{"compound": "zinc-blende InP", "space_group": "F-43m", "method": "AM05", "Hill-averaged shear modulus G_H [GPa]": 32.71, "polycrystalline Young's modulus (Hill) [GPa]": 83.85, "elastic stiffness coefficient c11 [GPa]": 92.69, "elastic stiffness coefficient c12 [GPa]": 49.64, "elastic stiffness coefficient c44 [GPa]": 43.31, "measured": "shear modulus = 34.3 GPa (isotropic average of measured elastic constants), Young's modulus = 89 GPa, C11 = 102.2 GPa (zinc-blende, single crystal, 298 K, average of three measurements, ultrasound velocity), C12 = 57.6 GPa (cubic ZnS structure), C44 = 46 GPa (cubic ZnS structure)"}
{"compound": "ReNa2Cl6", "space_group": "R-3, rhombohedral", "method": "HSE06@PBE", "remark": "not the ground state", "computed band gap [eV]": 2.71}
{"compound": "AgAu3O8", "space_group": "Amm2, orthorhombic", "method": "rev-vdW-DF2", "cell parameter a [Å]": 10.63, "lattice constant b [Å]": 3.091, "cell parameter along the c axis [Å]": 9.699, "volumetric mass density [g/cc]": 8.618, "mean nearest-neighbour (NN) spacing [Å]": 2.003}
{"compound": "BaSrHfZrO6", "space_group": "P4/nmm", "method": "SevenNet-0 (machine-learned potential)", "ΔE_f [eV atom⁻¹]": -3.33}
{"compound": "Co3NiSi8", "space_group": "R-3m, rhombohedral", "system": "+3% biaxial strain parallel to (0001)", "method": "PBE", "cell parameter a [Å]": 3.908, "cell parameter along the c axis [Å]": 36.54, "volumetric mass density [g/cc]": 4.745, "mean nearest-neighbour (NN) spacing [Å]": 2.314, "minimum first-shell distance around Si [Å]": 2.276, "distance from Si to its farthest first-shell neighbor [Å]": 2.777}
{"compound": "rutile-type ZrO2", "space_group": "P42/mnm", "method": "PBEsol", "remark": "doubtful: it includes the strain energy of another functional's geometry", "ΔE relative to P21/c [meV/atom]": 75.31}
{"compound": "ordered Hf0.5Zr0.5Se2", "space_group": "Pc, monoclinic", "method": "MACE-MPA-0 (machine-learned potential)", "ΔE_f [eV atom⁻¹]": -1.19}
{"compound": "orthorhombic CoTe2", "method": "LDA (VWN)", "DOS(E_F) [states/eV per atom]": 0.976}
{"compound": "Ti2CrN3", "space_group": "C2/m, monoclinic", "method": "PBE", "computed band gap [eV]": 0.00}
{"compound": "TiSSe", "system": "nanosheet, lattice fixed to that of MoSSe", "method": "PBEsol", "computed band gap [eV]": 0.00}
{"compound": "ZrSnSe4", "system": "sheet, -0.75% biaxial strain in its plane", "method": "HSE06", "electron affinity [eV]": 6.03}
{"compound": "HfZrO4", "space_group": "Pmmn", "system": "+1% uniaxial strain along [100], other dimensions held", "method": "LDA", "E(ε) − E(0) [meV/atom]": 1.175, "uniaxial stress (tension positive) [GPa]": 4.035}
{"compound": "Li2MnCoP2", "space_group": "P-4m2, tetragonal", "system": "+0.5% biaxial strain parallel to (001)", "method": "MACE-MPA-0 (machine-learned potential)", "E(ε) − E(0) [meV/atom]": 0.311, "mean in-plane stress σ_∥ (positive = tensile) [GPa]": 0.724}
{"compound": "ordered PbHf0.5Ti0.5O3", "space_group": "P4/mmm, tetragonal", "system": "at p = 3 GPa", "method": "optB86b-vdW", "hole conductivity effective mass (directional harmonic mean) [m0]": 0.440}
{"compound": "ordered AlP0.5Sb0.5", "space_group": "R3m, rhombohedral", "system": "at p = 4 GPa", "method": "PBEsol", "dilatation ΔV/V [%]": -5.303}
{"compound": "Ta2WPtSe8", "space_group": "P3m1, trigonal", "method": "PBE+D3(BJ)", "volumetric mass density [g/cc]": 9.191, "mean nearest-neighbour (NN) spacing [Å]": 2.566, "cell parameter a [Å]": 3.397, "cell parameter along the c axis [Å]": 24.81, "Pt-site bond length averaged over the 6 nearest neighbours [Å]": 2.542}
{"compound": "C", "space_group": "Fd-3m", "system": "+1.8% shear strain between [110] and [001]", "method": "GW (G0W0 from PBE)", "computed smallest valence-to-conduction band gap at the same k-point [eV]": 7.067, "measured": "unstrained C (diamond, Fd-3m): smallest direct gap = 7.02 eV (single crystal, 295 K, type IIb, optical)"}
{"compound": "RuNi3CuAl5", "space_group": "P4mm, tetragonal", "method": "r2SCAN", "volumetric mass density [g/cc]": 6.412, "mean nearest-neighbour (NN) spacing [Å]": 2.509, "cell parameter a [Å]": 2.947, "cell parameter along the c axis [Å]": 14.18, "Ru-site bond length averaged over the 14 nearest neighbours [Å]": 2.701}
{"compound": "SrPbSn2O6", "space_group": "P4/mmm, tetragonal", "method": "PBE", "lowest Γ-point phonon frequency excluding acoustic modes (imaginary reported as negative) [cm⁻¹]": -97.76}
{"compound": "ordered Cd0.5Hg0.5S", "space_group": "P3m1, trigonal", "method": "PBE", "mean atomic volume [A^3/atom]": 26.5}
{"compound": "MnCo3", "space_group": "Pm-3m, cubic", "method": "PET-OMat-S (machine-learned potential)", "bulk modulus [GPa]": 112}
{"compound": "PtPd3Ni2Si3", "space_group": "Amm2, orthorhombic", "system": "+3% axial strain along [100] at fixed cross-section", "method": "PBEsol", "mean nearest-neighbour (NN) spacing [Å]": 2.371, "minimum first-shell distance around Ni [Å]": 2.308, "distance from Ni to its farthest first-shell neighbor [Å]": 2.385}
{"compound": "ordered Ge0.875Si0.125", "space_group": "P3m1, trigonal", "method": "PBE0", "computed smallest valence-to-conduction band gap at the same k-point [eV]": 1.134}
{"compound": "La4N2Se3", "space_group": "Pnnm, orthorhombic", "system": "lattice fixed to that of La4N2S3", "method": "PBE", "hole conductivity effective mass (directional harmonic mean) [m0]": 0.996}